{"compound": "BaMoF6", "space_group": "R-3", "method": "HSE", "maximum atom-resolved spin moment [μ_B]": 1.288}
{"compound": "In2AlN3", "space_group": "P3m1", "method": "GGA-PBEsol", "calculated band gap Eg [eV]": 0.30}
{"compound": "NiAu2CuSn2", "space_group": "Immm", "system": "uniaxial strain ε = +0.75% along [001]", "method": "r²SCAN", "volume [Å^3/atom]": 17.6}
{"compound": "Nb3CrC4", "space_group": "Pm-3m", "method": "HISS", "lowest Γ-point phonon frequency excluding acoustic modes (imaginary reported as negative) [cm-1]": 210.0}
{"compound": "Sb2Al3As5", "space_group": "I-4m2", "system": "at 3 GPa", "method": "LDA", "remark": "without LO-TO splitting", "highest phonon wavenumber at q = 0 (without LO–TO splitting) [cm-1]": 400}
{"compound": "epsilon-MoO3", "system": "under biaxial strain of +3% in the (001) plane", "method": "rVV10", "strain energy per atom [meV/atom]": 13.11, "average in-plane normal stress (+ tensile, − compressive) [GPa]": 5.086}
{"compound": "ordered Mg0.75Zn0.25O", "space_group": "P-6m2", "method": "HSE", "calculated band gap Eg [eV]": 4.13}
{"compound": "B11 TiAg", "system": "sheared by +3.6% between the [100] and [001] axes", "method": "r²SCAN", "nearest-neighbor distance averaged over all atoms [Å]": 2.819, "minimum first-shell distance around Ag [Å]": 2.869, "longest center-to-vertex distance in the Ag coordination polyhedron [Å]": 2.971}
{"compound": "ordered GaAs0.5Sb0.5", "space_group": "Cm", "system": "uniaxial strain ε = +3% along [100]", "method": "r²SCAN", "lowest Γ-point phonon frequency excluding acoustic modes (imaginary reported as negative) [cm-1]": 52.74}
{"compound": "Zr5Sn3O16", "space_group": "P1", "method": "MACE-MPA-0 (machine-learned potential)", "polycrystalline transverse sound velocity [km/s]": 3.692, "Debye temperature from elastic constants [K]": 542.5}
{"compound": "Ti2Pd2GeSi", "space_group": "R3m", "method": "r²SCAN", "me* [mₑ]": 1.17}
{"compound": "InGa4P3Sb2", "space_group": "R3m", "system": "under biaxial strain of -1.5% in the (0001) plane", "method": "HSE", "volume [Å^3/atom]": 24.2}
{"compound": "Mg3SnS2Te2", "space_group": "P3m1", "system": "at 6 GPa", "method": "LC-ωPBE+SOC", "calculated band gap Eg [eV]": 4.79}
{"compound": "Ag2O3", "space_group": "Fdd2", "system": "-3% biaxial strain in the (100) plane, other dimensions held", "method": "HSE", "nearest-neighbor distance averaged over all atoms [Å]": 1.948, "minimum first-shell distance around Ag [Å]": 1.932, "longest center-to-vertex distance in the Ag coordination polyhedron [Å]": 2.020}
{"compound": "Nb2VB4", "space_group": "Immm", "method": "HSEsol", "volume [Å^3/atom]": 9.6}
{"compound": "La2Ge2Se", "space_group": "R-3m", "system": "sheared by +2.25% between the [0001] and [11-20] axes", "method": "HSE", "D(E) averaged from about 0.2 eV below to about 0.2 eV above EF [states/eV per atom]": 0.260, "strain energy per atom [meV/atom]": 1.890, "σ_shear [GPa]": 1.044}
{"compound": "WMo3Se8", "space_group": "P-6m2", "system": "-0.75% uniaxial strain along [11-20]", "method": "PET-OMAD-S+D3(BJ) (machine-learned potential)", "remark": "without LO-TO splitting", "highest phonon wavenumber at q = 0 (without LO–TO splitting) [cm-1]": 359}
{"compound": "Nb4B2SnSe", "space_group": "P-6m2", "system": "constrained to the Nb4B2SnS lattice", "method": "GGA-PBEsol", "remark": "without LO-TO splitting", "highest phonon wavenumber at q = 0 (without LO–TO splitting) [cm-1]": 675}
{"compound": "Ba3AsBr3", "space_group": "Pm-3m", "method": "r2SCAN+D3(BJ)", "me* [mₑ]": 0.41}
{"compound": "SrZnSbH", "space_group": "P3m1", "method": "r²SCAN", "hole conductivity effective mass (directional harmonic mean) [mₑ]": 0.195}
{"compound": "Ti2Pt2GePb", "space_group": "R3m", "method": "LDA", "hole conductivity effective mass (directional harmonic mean) [mₑ]": 0.663, "VRH shear modulus G [GPa]": 56.38, "Hill-averaged Young's modulus [GPa]": 151.2, "elastic constant C11 [GPa]": 241.1, "elastic constant C12 [GPa]": 120.9}
{"compound": "NbRh3", "space_group": "Pm-3m", "system": "under biaxial strain of -2% in the (111) plane", "method": "r²SCAN", "unit-cell edge length a [Å]": 3.830, "density [g cm⁻³]": 11.88, "nearest-neighbor distance averaged over all atoms [Å]": 2.679, "minimum first-shell distance around Nb [Å]": 2.679, "longest center-to-vertex distance in the Nb coordination polyhedron [Å]": 2.736, "lattice strain perpendicular to the (111) planes [%]": 1.104, "measured": "unstrained NbRh3 (Pm-3m): a = 3.857 Å (diffraction)"}
{"compound": "CsRbKBi", "space_group": "F-43m", "method": "PET-MAD-S 1.6+D3(BJ) (machine-learned potential)", "lowest Γ-point phonon frequency excluding acoustic modes (imaginary reported as negative) [cm-1]": 49.26}
{"compound": "Ba3In4O9", "space_group": "R32", "method": "GGA-PBEsol", "one-third of the trace of the high-frequency dielectric tensor": 4.834, "orientationally averaged refractive index in the long-wavelength limit": 2.199, "birefringence (ne − no)": 0.045}